[PET-OMat-S (machine-learned potential)] GeSiC2 (space group R3m): average volume per atom = 11.3 Å3/atom
[PBE] niobium mononitride (NbN) (space group I41md), (110) surface, 6.1 Å thick film: E_vac − E_CBM = 2.41 eV
[optB86b-vdW] 2H-tungsten telluride, two-dimensional (2D) nanosheet, 2 monolayers: valence band maximum below the vacuum level = 4.82 eV
[HSE06] zinc tungstate (ZnWO4), film with its surfaces parallel to the (001) planes, about 7 Å thick, with selenium in place of the outermost oxygen: calculated Eg = 0.70 eV
[r2SCAN+D3(BJ)] WMo2ReS8 (space group Pmm2), neutral sulfur vacancy (next to 1 Mo and 2 W), periodic cell with 24 atoms: mean radial shift ⟨Δr⟩ of the defect's first neighbours (negative if inward) = -0.030 Å, largest host-atom relaxation distance = 0.106 Å
[PBE] Na2TaNbO6 (space group R3): elastic stiffness constant C44 = 46.11 GPa, max. Γ phonon freq. (computed cell) = 898.8 cm⁻¹, ν (Hill average) = 0.282, polycrystalline longitudinal sound velocity = 5.822 km s⁻¹, transverse acoustic velocity vT in polycrystalline form = 3.209 km s⁻¹, Debye characteristic temperature from elastic data = 461.6 K
[rev-vdW-DF2] CdTeMoO6 (space group P-421m), sheet, 2 layers: E_vac − E_CBM = 5.16 eV
[PET-MAD-S 1.6 (machine-learned potential)] PdCoOSe (space group R3m): B0 = 142 GPa
[r²SCAN] VSnSe4 (space group C2/m): density of electronic states g(E) within roughly 0.2 eV on either side of the Fermi level = 0.547 states/eV per atom, spin polarization ratio near the Fermi energy = 49.95 %, largest single-site spin moment (m_max) = 1.442 Bohr magnetons
[PBEsol] zinc metastannate (ZnSnO3) (space group R32), neutral oxygen vacancy (site 1 of 2), pure-element reservoirs, 40-atom supercell: ΔEf = 3.31 eV
[PBEsol] Fe2P-type Pt2Ge: lattice constant a = 6.786 Å, lattice parameter c = 3.432 Å, density ρ = 16.84 g/cm³, ⟨dNN⟩ = 2.484 Å, mean Ge–neighbor distance (9 nearest neighbors) = 2.618 Å; vs observed: a = 6.68, c = 3.53 Å (Fe2P type)
[PBEsol] HfZrN2 (space group P-6m2), neutral hafnium vacancy, periodic cell with 36 atoms: mean radial shift ⟨Δr⟩ of the defect's first neighbours (negative if inward) = 0.108 Å, largest host-atom relaxation distance = 0.112 Å
[AM05] YScTaNbO8 (space group P2) (remark: doubtful: it includes the strain energy of another functional's geometry): energy of mixing ΔE_mix (reference states: YScTa2O8 and YScNb2O8, both in space group P2) = 0.018 meV/atom
[r²SCAN] CoNiSi4 (space group Pmmn), (100) surface, 5.7 Å thick film: work function = 5.00 eV
[PBEsol] Hf2CoCuGe2 (space group R3m): B0 = 149 GPa
[PBE] Ti2ZrVO8 (space group C222): average volume per atom = 12.2 Å3/atom
[PBEsol] HfTaN2 (space group P-6m2), (11-20) surface, 6.0 Å thick film: calculated Eg = 0.00 eV
[PBE] Al2GaAs3 (space group I-4m2), (100) surface, 4.0 Å thick film: E_vac − E_CBM = 3.71 eV
[r2SCAN+SOC] PbBi (space group P4/mmm), (110) surface, 12.5 Å thick film (remark: doubtful): density of electronic states g(E) within roughly 0.2 eV on either side of the Fermi level = 0.538 states/eV per atom
[PBEsol+D3(BJ)-ATM] Ru3Rh (space group Pm-3m): B0 = 350 GPa
[LDA] α-SnO (space group P4/nmm), sheet, 3 layers: E_vac − E_CBM = 4.09 eV; vs observed: SnO (P4/nmm): electron affinity = 3.8 eV (printed film about 4 nm thick, UPS)
[MACE-MPA-0+D3(BJ) (machine-learned potential)] GaAl2Sb3 (space group P3m1), (11-20) surface, 6.5 Å thick film: surface energy γ = 0.68 J m-2
[LDA] Hf2Au, film with its surfaces parallel to the (001) planes, thickness ≈ 12 Å: calculated Eg = 0.00 eV
[PBEsol] Ru2Al3, film with its surfaces parallel to the (001) planes, about 14 Å thick, with germanium in place of the outermost aluminum: density of electronic states g(E) within roughly 0.2 eV on either side of the Fermi level = 0.260 states/eV per atom
[PBEsol] Ga2Te3 (space group R-3m), (11-20) surface, 8.1 Å film: E_vac − E_CBM = 4.50 eV
[PET-OMAD-S (machine-learned potential)] ScGaN2 (space group Fd-3m), (001) surface, 4.4 Å thick film: surface energy γ = 0.99 J m-2
[r²SCAN] LiInO2 (space group I41/amd), (110) surface, 7.7 Å film: surface energy γ = 1.69 J m-2
[MACE-MPA-0 (machine-learned potential)] Cd3Pr (space group Fm-3m) (remark: not the ground state): B0 = 50 GPa
[r2SCAN+D3(BJ)] SiS2-type beryllium bromide: average volume per atom = 26.5 Å3/atom; vs observed: volume = 26.77 Å³/atom (diffraction)
[rSCAN] Rb2Mg8YLuSb8 (space group C2/m): directionally averaged hole effective mass (harmonic mean) = 0.211 mₑ
[PBE] Sc2YAlSi4O14 (space group C2) (remark: doubtful): directionally averaged hole effective mass (harmonic mean) = 2.913 mₑ
[PBE] Pb4S2SeTe (space group P2/m), sodium substituting for lead (next to 3 S, 1 Se and 2 Te), sublattice concentration 1/16: lattice constant a = 7.581 Å, lattice parameter b = 4.360 Å, lattice parameter c = 7.554 Å, ⟨dNN⟩ (dopant site, 6-fold coordination) = 3.077 Å, volume change per atom = -1.558 %